formula & space group & case & functional & result & measured \\
\hline
ZrNbSi$_2$Bi$_2$ & P4mm & uniaxial strain ε = -1.2% along [001] & PBEsol+DMFT & calculated band gap 0.00 eV & - \\
MnPd2In & Fm-3m & +1% biaxial strain in the (001) plane & SevenNet-l3i5 (machine-learned potential) & E(ε) − E(0) -0.251 meV per atom; mean in-plane normal stress in the tension-positive convention -0.228 GPa & - \\
Mg$_3$Sn$_2$ZnO$_6$ & P4mm & - & HSE06+D3 & calculated direct gap E$_g$,dir 2.936 eV & - \\
TiMo$_3$Se$_6$Te$_2$ & Imm2 & +2.25% (010) biaxial strain & r2SCAN+D3(BJ) & mean atomic volume 22.7 A^3/atom & - \\
InSb & P6$_3$/mmc & - & DFT (LDA) & mean atomic volume 26.7 A^3/atom & InSb (F-43m): volume 34.12 Å³/atom (diffraction) \\
MoRu$_5$CoAl$_5$ & I$\bar{4}$m2 & - & DFT-PBEsol & mean atomic volume 13.1 A^3/atom & - \\
AgAuGeO$_2$ & C2/c & - & mBJ & average electron effective mass 2.26 m₀ & - \\
NpCuPO & P4/nmm & uniaxial strain ε = +0.8% along [001] & DFT-PBEsol & strain averaged over the two transverse directions -0.252 % & - \\